r2SCAN+rVV10 gives ScGa2CrSe6 [P3m1] a cell volume per atom of 23.4 Å³/atom.
r2SCAN gives orthorhombic K3CrH7 [Fmm2] an enthalpy of formation of -0.24 eV/atom.
r2SCAN gives triclinic Fe21Ga7O40 [P1] a net spin moment of 0.90 μB/atom.
r2SCAN predicts that Co3WN5 [P3m1] (no spin) has a cell volume per atom of 10.0 Å³/atom.
r2SCAN gives the (001) surface of MnCoB [Fmmm] a γ_surf of 2.66 J m⁻².
r2SCAN+U gives orthorhombic Ni2O [Imma] a cell volume per atom of 10.8 Å³/atom.
Measurements on Mg2Au (Pnma) find a volume of 19.01 Å³/atom (diffraction). r2SCAN predicts that orthorhombic Mg2Au [Pnma] (treated as non-magnetic) has a cell volume per atom of 19.0 Å³/atom.
r2SCAN gives W4MoSi [P4/nmm] a net spin moment of 0.00 μB/atom.